Computed values

With PBEsol, we obtain for ordered FeIn0.2Al0.8 [P4/mmm] a net magnetic moment μ of 0.6 μ_B/atom.

With PET-OMat-S (machine-learned potential), we obtain for TiPt7 [Fm-3m] a lowest zone-center optical phonon frequency (negative if imaginary) of 48.37 cm⁻¹.

Calculations on In2Fe6N [Fm-3m] with r²SCAN (remark: doubtful) yield a ΔHf of 0.1 eV atom⁻¹.

With r²SCAN, we obtain for Au2PtTi3 [P4/mmm] (on the lattice of Sc3PtAu2) an avg. NN distance rNN of 2.875 Å and an average distance from the Ti site to its first coordination shell of 3.042 Å.

With r²SCAN, we obtain for InPS2Se2 [P1] a θD^el of 198.3 K.

Calculations on Ca4SbS2Cl [I4/mmm] (on the lattice of Ca4AsS2Cl) with PET-OMAD-S (machine-learned potential) yield a C44 of 21.02 GPa, a ν_VRH of 0.276, an aggregate compressional wave velocity VP of 5.662 km s⁻¹, a polycrystalline transverse sound velocity of 3.149 km s⁻¹ and a θD^el of 364.3 K.

Calculations on NiCdF6 [R-3] (+1% uniaxial strain along [0001]) with PBEsol yield a reciprocal of the direction-averaged inverse hole effective mass of 4.160 m_e, a strain energy per atom of 0.168 meV per atom and a uniaxial normal stress (compression negative) of 0.488 GPa.

Calculations on MoOs3 [Pmmn] (-0.75% biaxial strain in the (100) plane) with PBEsol yield a near-Fermi-level density of states (DOS, window half-width ≈ 0.2 eV) of 0.769 states/eV per atom, a strain energy per atom of 4.095 meV per atom and a mean biaxial stress (tension positive) of -6.289 GPa.

With PET-OMat-S+D3(BJ) (machine-learned potential), we obtain for ordered Ba2AuAs0.5P0.5 [P2/m] a lowest zone-center optical phonon frequency (negative if imaginary) of 25.58 cm⁻¹.

Calculations on ZrMnSc2O6 [R3] with PET-OMat-S (machine-learned potential) (remark: without LO-TO splitting) yield a highest Γ-point phonon frequency of 629 cm⁻¹.

With r²SCAN+rVV10, we obtain for Pb2AlBiO6 [Fm-3m] a ΔHf of -1.7 eV atom⁻¹.

With r²SCAN, we obtain for AgKO2 [C2/m] an average volume per atom of 16 Å³/atom.

Calculations on TaZrRuN2 [R3m] with PET-OMat-S (machine-learned potential) yield a lowest zone-center optical phonon frequency (negative if imaginary) of 88.94 cm⁻¹.

With PBEsol, we obtain for GaNi2S3 [Cm] (Imm2 order) a near-Fermi-level density of states (DOS, window half-width ≈ 0.4 eV) of 0.798 states/eV per atom and a ΔE relative to the Cc configuration of 6.040 meV per atom.

Calculations on C9H7Sb3 [P-1] with BEEF-vdW yield a theoretical band gap Eg of 0.0 eV.

With RPA@r²SCAN, we obtain for BiPd2Y [P4/mmm] (P4/mmm order with 33% unlike pairs) a ΔE relative to the Fm-3m configuration of 138.8 meV per atom.

Calculations on TlSnAgS3 [Cmcm] with HSE06 yield a theoretical lowest direct band-gap energy E_dir of 1.075 eV and a median energy of optical excitations of 4.154 eV.

Calculations on OsRbF6 [R-3m] with r²SCAN yield a C44 of 4.34 GPa, a maximum atom-resolved spin moment of 2.285 μ_B, a ν_VRH of 0.316, an aggregate compressional wave velocity VP of 2.595 km s⁻¹, a polycrystalline transverse sound velocity of 1.347 km s⁻¹ and a θD^el of 177.1 K.

Calculations on SnGeSi4 [P3m1] with r²SCAN yield an average volume per atom of 23 Å³/atom.

With r²SCAN+rVV10, we obtain for Cr2PdTe6 [P-31m] a ΔHf of -0.3 eV atom⁻¹.

Calculations on Pb3InPd2 [Fmm2] with r²SCAN yield a ΔHf of -0.3 eV atom⁻¹.

Calculations on SnHf4S10 [C2/m] with rev-vdW-DF2 yield a reciprocal of the direction-averaged inverse hole effective mass of 0.739 m_e.

Calculations on orthorhombic PbCsBr3 [Pnma] (-1.5% biaxial strain in the (010) plane) with PBEsol yield an average volume per atom of 36 Å³/atom. As measured, unstrained PbCsBr3 (Pnma) has a volume of 39.83 Å³/atom (diffraction).

Calculations on Sr3MoO6 [C2/m] with GW (G₀W₀@r²SCAN) yield a theoretical lowest direct band-gap energy E_dir of 4.141 eV.